{"compound": "tetragonal Sm4Co4Si5As2", "space_group": "I4/mmm", "method": "GGA-PBE", "volume [Å³ per atom]": 16.7}
{"compound": "H4NF phase I", "system": "under biaxial strain of +1% in the (0001) plane, other dimensions fixed", "measured": "unstrained H4NF (solid, P63mc): refractive index = 1.315 (at 589 nm)", "method": "GGA-PBEsol", "mean electronic relative permittivity": 1.820, "long-wavelength refractive index (mean over directions)": 1.349, "birefringence (extraordinary less ordinary index)": 0.001}
{"compound": "Mg3ZnO4", "space_group": "Pm-3m", "system": "+2.4% shear strain between [001] and [110]", "method": "GGA-PBE", "calculated smallest direct gap [eV]": 3.087}
{"compound": "cattierite (cobalt disulphide)", "measured": "saturation moment per atom = 0.3 μB (cubic pyrite)", "method": "r2SCAN meta-GGA", "net moment [μB per atom]": 0.33}
{"compound": "SnSiO4", "space_group": "I-4", "method": "GW (G0W0 from PBE)", "calculated smallest direct gap [eV]": 6.025}
{"compound": "trigonal CaBe2CS", "space_group": "P3m1", "system": "under biaxial strain of +3.6% in the (0001) plane, other dimensions fixed", "method": "GGA-PBEsol", "calculated smallest direct gap [eV]": 2.353}
{"compound": "Pb5Sn2S5Se2", "space_group": "R3m", "system": "+1.5% biaxial strain in the (10-10) plane", "method": "PET-OMAD-S (machine-learned potential)", "volume [Å³ per atom]": 26.2}
{"compound": "TiAg", "space_group": "P4/nmm", "method": "GGA-PBEsol", "remark": "without LO-TO splitting", "top optical phonon [cm⁻¹]": 290}
{"compound": "tetragonal ordered Sn1.5Ge0.5C", "space_group": "I-4m2", "system": "under uniaxial strain of +2% in the [110] direction, other dimensions fixed", "method": "GGA-PBE", "remark": "doubtful", "density of states within about 0.2 eV of the Fermi level [states/eV per atom]": 0.089}
{"compound": "tetragonal LaLuAl2O6", "space_group": "I-42m", "method": "optB86b-vdW", "hole mass (harmonic mean over directions) [m_e]": 1.035}
{"compound": "rhombohedral ordered CoGe0.25Si0.75", "space_group": "R3", "system": "under 3 GPa", "method": "GGA-PBEsol", "volume [Å³ per atom]": 10.8}
{"compound": "hexagonal SrIn2SbP", "space_group": "P6_3mc", "system": "+1.5% uniaxial strain parallel to [0001]", "method": "rev-vdW-DF2", "remark": "doubtful: the gap is so narrow that the bands may be crossed or inverted", "calculated smallest direct gap [eV]": 0.253}
{"compound": "GeSn3S3Se5", "space_group": "P3m1", "method": "HSE03", "calculated smallest direct gap [eV]": 0.913}
{"compound": "Li2CdSnS4", "space_group": "Pmn21", "measured": "volume = 22.48 Å³/atom (296 K, diffraction)", "method": "r2SCAN meta-GGA", "volume [Å³ per atom]": 22.8}
{"compound": "hexagonal TaAl", "space_group": "P-6m2", "method": "PET-OMat-S (machine-learned potential)", "remark": "without LO-TO splitting", "top optical phonon [cm⁻¹]": 357}
{"compound": "hexagonal ZrN (zirconium mononitride)", "space_group": "P6_3/mmc", "measured": "ZrN (Fm-3m): volume = 11.99 Å³/atom (diffraction)", "method": "GGA-PBEsol", "volume [Å³ per atom]": 11.8}
{"compound": "MgPb2Se2Te", "space_group": "Imm2", "system": "-0.75% biaxial strain in the (010) plane", "method": "GGA-PBEsol", "volume [Å³ per atom]": 27.3}
{"compound": "tetragonal HfNbC2", "space_group": "P4/mmm", "method": "MACE-MPA-0 (machine-learned potential)", "bulk modulus [GPa]": 301}
{"compound": "monoclinic Ta4WTi2C7", "space_group": "Cm", "system": "-2.4% equibiaxial strain in (001)", "method": "PET-OMAD-S (machine-learned potential)", "energy relative to the unstrained cell [meV/atom]": 20.01, "mean in-plane stress, positive in tension [GPa]": -13.13}
{"compound": "γ-HMnO2", "space_group": "P2_1/c", "system": "under 8 GPa", "method": "GGA-PBEsol", "largest spin moment on one atom [μB]": 3.364}
{"compound": "trigonal AlB2P3", "space_group": "P3m1", "system": "-1% uniaxial strain parallel to [0001]", "method": "GGA-PBE", "mean transverse strain [%]": 0.161}
{"compound": "orthorhombic ordered In0.75Al0.25P0.5As0.5", "space_group": "Pmm2", "system": "-3% equibiaxial strain in (001)", "method": "GGA-PBE", "volume [Å³ per atom]": 25.6}
{"compound": "cubic CoRu3Si8", "space_group": "Pm-3m", "method": "r2SCAN meta-GGA", "energy of formation [eV per atom]": -0.29}
{"compound": "tetragonal In2GaN3", "space_group": "I4/mmm", "method": "GGA-PBEsol", "bulk modulus [GPa]": 184}
{"compound": "monoclinic ordered MoS0.5Se0.75Te0.75", "space_group": "Pm", "system": "-0.75% uniaxial strain parallel to [100]", "method": "PBE+D3(BJ)", "lattice constant a [Å]": 5.904, "lattice constant b [Å]": 3.311, "lattice constant c [Å]": 12.81, "density [g/cm³]": 7.088, "mean distance to the nearest neighbour [Å]": 2.554, "shortest distance from Se to its first shell of neighbours [Å]": 2.515}
{"compound": "Sr2RuSnO6", "space_group": "P4/mmm", "system": "at 8 GPa", "method": "SCAN", "remark": "not the ground state", "density of states within about 0.2 eV of the Fermi level [states/eV per atom]": 0.172}
{"compound": "spinel magnesium gallium oxide", "space_group": "Fd-3m", "system": "-1% equibiaxial strain in (001)", "method": "GGA-PBE", "remark": "doubtful", "hole mass (harmonic mean over directions) [m_e]": 1.507}
{"compound": "orthorhombic InAuO", "space_group": "Cmme", "method": "revPBE", "energy of formation [eV per atom]": -0.24}
{"compound": "MgO (magnesia)", "system": "ultrathin sheet", "method": "GGA-PBE", "ionization potential [eV]": 4.60}
{"compound": "α-trimagnesium dibismuthide", "measured": "formation enthalpy = -126.8 kJ/mol", "method": "PET-MAD-S 1.6 (machine-learned potential)", "energy of formation [eV per atom]": -0.32}
{"compound": "orthorhombic Sn3SO6", "space_group": "Cmcm", "system": "under 2 GPa", "method": "HSE06@PBE", "calculated smallest direct gap [eV]": 2.963}
{"compound": "AgNiSn2", "space_group": "P-3m1", "method": "PET-OMat-S (machine-learned potential)", "remark": "without LO-TO splitting", "top optical phonon [cm⁻¹]": 209}